{"formula": "MgS2 (magnesium sulfide)", "sg": "P-42_1m, no. 113", "xc": "HSEsol", "volume [Å³/atom]": 19.4}
{"formula": "AcPtSb (actinium platinum antimonide)", "sg": "P6_3/mmc, no. 194", "xc": "r2SCAN+rVV10", "volume [Å³/atom]": 27.0}
{"formula": "EuPo (europium polonide)", "sg": "Fm-3m, no. 225", "xc": "r2SCAN+rVV10", "volume [Å³/atom]": 37.1, "expt.": "volume 37.93 Å³/atom (diffraction)"}
{"formula": "Pt2Sn3Sb3 (platinum tin antimonide)", "sg": "R-3, no. 148", "xc": "r2SCAN meta-GGA", "volume [Å³/atom]": 26.2}
{"formula": "YVO4 (yttrium orthovanadate)", "sg": "I4_1/amd, no. 141", "xc": "r2SCAN+D3", "volume [Å³/atom]": 13.2, "expt.": "volume 13.28 Å³/atom (diffraction)"}
{"formula": "LuNi2Ge2 (lutetium nickel germanide)", "sg": "I4/mmm, no. 139", "xc": "DFT (PBE)", "volume [Å³/atom]": 15.9}
{"formula": "LiH2PO4 (lithium phosphate monobasic)", "sg": "Pna2_1, no. 33", "xc": "r2SCAN+rVV10", "volume [Å³/atom]": 9.8, "expt.": "volume 10.29 Å³/atom (diffraction)"}
{"formula": "FeCoIr2", "sg": "Fm-3m", "xc": "r2SCAN meta-GGA", "volume [Å³/atom]": 13.4}